Q: What does HSE06 hybrid DFT give for the lithium zinc aluminum telluride LiZn₆Al₁₇Te₃₂ (P2, monoclinic)?
A: The volume per atom is 31.1 A^3/atom.

Task: estimate the r2SCAN meta-GGA result for monoclinic lanthanum tantalate (P2₁/c, monoclinic).
Answer: volume per atom 13.7 A^3/atom
Measurements on it find a volume of 13.58 Å³/atom (diffraction).

Q: What does HSE06 hybrid DFT give for chalcopyrite copper gallium telluride?
A: The volume per atom is 27.6 A^3/atom.

Q: What does r²SCAN+rVV10 give for rhombohedral antimony(III) telluride (R-3m, rhombohedral)?
A: The volume per atom is 32.8 A^3/atom.
As measured, it has a volume of 31.24 Å³/atom (diffraction).